crystal	symmetry	system	experiment	functional	remark	result
Ba3GeS5	Pnma	on the r2SCAN+rVV10 structure	band gap 3.0 eV (orthorhombic, single crystal)	B3LYP	-	computed least direct gap 3.58 eV
Magnéli phase V5O9	P-1	-	volume 10.00 Å³/atom (diffraction)	GGA-PBEsol	-	volume 10 Å³/atom
Bi3O4Cl	C2/c	-	volume 18.66 Å³/atom (293 K, diffraction)	r²SCAN+rVV10	-	volume 19 Å³/atom
Cs2MgGe3Se8	P212121	-	volume 30.95 Å³/atom (293 K, diffraction)	PBE0	-	volume 34 Å³/atom
Ta	Im-3m	-	C44 81.8 GPa (single crystal, 298 K, adiabatic)	GGA-PBE	-	elastic constant C33 265 GPa; elastic constant C44 75.5 GPa; elastic constant C66 75.5 GPa
spinel CdIn2O4	Fd-3m	-	-	rVV10	-	computed band gap 0.7 eV
3C-SiC	F-43m	-	a = 4.36 Å (3C, 300 K)	optB86b-vdW	-	lattice constant a 4.374 Å
VOCl	Pmmn	-	ordered moment 1.3 μB (for V, roughly, at 2 K, by neutron diffraction, on a powder)	optB86b-vdW	-	spin moment of V 1.45 μB
GaAs	-	-	bulk modulus 75.5 GPa (300 K, adiabatic)	AM05	-	bulk modulus 67 GPa
NaCl-type LiBr	-	-	zone-centre TO phonon 170.9 cm⁻¹ (300 K)	revPBE	-	TO phonon at Γ 113 cm⁻¹
GaNb4S8	F-43m	-	a = 9.985 Å (293 K, diffraction)	r²SCAN	-	lattice constant a 10.030 Å
stibnite Sb2S3	Pnma	-	-	revPBE	it relaxed far from the starting structure; the highest polar mode's	TO phonon at Γ 343 cm⁻¹
PbF2	Fm-3m	-	volume 17.38 Å³/atom (diffraction)	HSE06+D3	-	volume 17 Å³/atom
LaCuOS	P4/nmm	-	band gap 3.1 eV (ZrCuSiAs type)	vdW-DF-cx	-	computed band gap 1.6 eV
In4Te3	Pnnm	-	volume 31.62 Å³/atom (diffraction)	BLYP	it relaxed far from the starting structure	volume 40 Å³/atom
chalcopyrite ZnSiAs2	-	-	formation enthalpy -92.9 kJ/mol	HSE	-	formation energy -0.3 eV/atom